Simulation summary

compound & symmetry & case & functional & result & experimental value \\
\hline
UO & Fm-3m & - & r²SCAN+U & mean atomic volume 15.6 Å³/atom & volume 14.89 Å³/atom (diffraction) \\
rock-salt NbC & Fm-3m & - & r²SCAN & energy of cohesion 7.65 eV/atom & cohesive energy 1570 kJ/mol (B1) \\
SrZrO3 & Pnma & on the r2SCAN structure & PBEsol with its own U and V & theoretical band gap 4.59 eV & - \\
gillespite (BaFeSi4O10) & - & - & LDA & mean atomic volume 13.8 Å³/atom & volume 14.19 Å³/atom (diffraction) \\